Cs8Br4Cl3 in C2/m; r2SCAN+rVV10; calculated band gap 0.6 eV
BaCuScS3 in Cmcm; GW (G0W0 from r2SCAN); calculated band gap 2.1 eV; vs experimental value: band gap 2.06 eV (powder, diffuse reflection spectroscopy)
chalcopyrite CuGaS2 in I-42d, on the r2SCAN structure; G0W0 from r2SCAN, plus r2SCAN's shift by spin-orbit coupling; calculated band gap 2.1 eV; vs experimental value: band gap 2.5 eV (chalcopyrite)
Fr2NaHgF6 in Fm-3m; HSE06 hybrid DFT; calculated band gap 0.7 eV
MgCd3O4 in P-43m; GW (G0W0 from r2SCAN); calculated band gap 2.1 eV
PrLuSe3 in Cmcm, on the r2SCAN+rVV10 structure; G0W0 from r2SCAN (remark: 4f levels left out); calculated band gap 1.4 eV; vs experimental value: optical gap 1.56 eV (at an unstated temperature, by diffuse reflectance)
Fe2GeO4 in Fd-3m, on the r2SCAN+U structure; CAM-B3LYP; calculated band gap 5.6 eV; vs experimental value: optical gap 2.3 eV (spinel, single crystal, approximate, optical absorption edge)
Cs2AgSbCl6 double perovskite in Fm-3m, on the r2SCAN+rVV10 structure; evGW0; calculated band gap 3.2 eV